Calculated properties

| Compound | Symmetry | System | observed | Theory | Remark | Result |
|---|---|---|---|---|---|---|
| ordered InP0.6As0.4 | #8 | neutral vacancy on the P sublattice (site 1 of 2), 30-atom cell | - | r2SCAN | - | average displacement of first-nearest-neighbor atoms away from the defect site -0.240 Å; maximum displacement of a host atom from its unrelaxed position 0.420 Å |
| NaCuO | #139 | neutral interstitial Cu, 36-atom cell | - | PBE | doubtful: the moment doesn't fit the electron count, so bands are partly filled on this k-mesh | computed maximum gap around the Fermi energy 0.400 eV; computed HOMO-LUMO energy gap ΔE_HL 0.000 eV |
| B2 ruthenium monosilicide | - | neutral vacancy on the Si sublattice, 32-atom cell, Ru-rich | - | r2SCAN | doubtful: it includes the strain energy of another functional's geometry | formation enthalpy -0.37 eV |
| tantalum monoboride | - | thin film exposing the (110) face, about 11 Å thick, with Nb for the outermost Ta | - | PBE | - | mean distance to the closest neighbouring atom 2.258 Å; distance between the outermost atomic planes 9.796 Å; distance from a substituted site to the nearest host atom in the film 2.181 Å |
| Li2PtOsO6 | #148 | - | - | LAK | - | electronic DOS in a window of about ±0.4 eV centered on the Fermi energy 0.405 states/eV per atom |
| ordered Hf0.5Zr0.5N (11-20) | #187 | 9.4 Å film | - | PET-OMAD-S (machine-learned potential) | - | surface energy per unit area 2.52 J/m2 |
| rocksalt aluminium nitride | - | - | AlN (2H, P63mc): band gap = 6.2 eV (direct) | HSE06 | - | computed maximum gap around the Fermi energy 6.004 eV; computed HOMO-LUMO energy gap ΔE_HL 6.004 eV |
| yttrium nickel borocarbide | #139 | - | - | RPBE | doubtful: it includes the strain energy of another functional's geometry | formation energy per atom -0.51 eV per atom |
| Pt2Al3 | P-3m1 | neutral Pt vacancy, 45-atom cell | - | vdW-DF-cx | - | electronic DOS in a window of about ±0.4 eV centered on the Fermi energy 0.211 states/eV per atom |
| PtSSe | #156 | neutral interstitial F atom, 24-atom cell, from the pure elements | - | PBE+D3(BJ) | - | formation enthalpy -1.01 eV |
| HfTa3Se7O | #25 | - | - | MACE-MPA-0 (machine-learned potential) | doubtful: the cell and its end members may not have kept one structure | energy relative to the composition-weighted average of HfTa3O8 and HfTa3Se8 in their Pmmm forms 51.46 meV per atom |
| Fe3Co3Si2 | #160 | substitutional As impurity at the Si site (next to 5 Co and 3 Fe), 25% As | - | PBEsol | doubtful | electronic DOS in a window of about ±0.4 eV centered on the Fermi energy 0.673 states/eV per atom; spin polarisation in the vicinity of the Fermi level -29.14 % |
| Mo2CoPtSi8 | #10 | - | - | PBE | - | mean atomic volume 15.2 Å³ per atom |
| Pb3SeTe2 | I4/mmm | (110) surface, 12.7 Å film | - | LAK | - | EA 3.22 eV |
| Cs6CuAgO2 | #187 | - | - | r2SCAN | - | energy relative to the composition-weighted average of Cs3AgO and Cs3CuO in their P63/mmc forms 0.211 meV per atom |
| FeNiSe2 | P-3m1 | - | - | PBEsol | - | unit-cell edge length a 3.589 Å; lattice parameter c 5.111 Å; ρ 7.936 g/cm³; mean distance to the closest neighbouring atom 2.416 Å; closest atom–atom distance 2.397 Å |
| ordered Al0.75In0.25Sb | #215 | - | - | PBEsol | doubtful | static k value 14.9 |
| Ba2CaMoO6 | #87 | substitutional F impurity at the O site (6-fold site), 16.7% F | - | BLYP | - | cell spin magnetic moment 1 μB; maximum local spin moment 0.433 μB |
| Sb2SeTe2 | #160 | free-standing 2D crystal, 2 layers | bulk Sb2SeTe2 (alloy, R-3m): band gap = 0.38 eV (4.2 K, infrared transmission) | HSE03 | - | computed min. direct gap 0.498 eV |
| CaSnO3 | R-3 | neutral Ca vacancy, 30-atom cell | - | PBEsol | doubtful | cell spin magnetic moment 2 μB |
| InGaSb2 | P3m1 | (11-20) surface, 8.9 Å film | bulk Ga0.5In0.5Sb (alloy, F-43m): band gap = 0.34 eV | WC | - | computed min. direct gap 1.178 eV |
| YAgSi (10-10) | #189 | 12.0 Å film | - | PBE | - | vacuum work function 2.47 eV |
| KZn2Ga2 | P4/nmm | (100) surface, 6.7 Å film | - | LDA | - | vacuum work function 3.08 eV |
| ordered Cd0.25Zn0.75O | #6 | - | - | r2SCAN | - | mean atomic volume 12.9 Å³ per atom |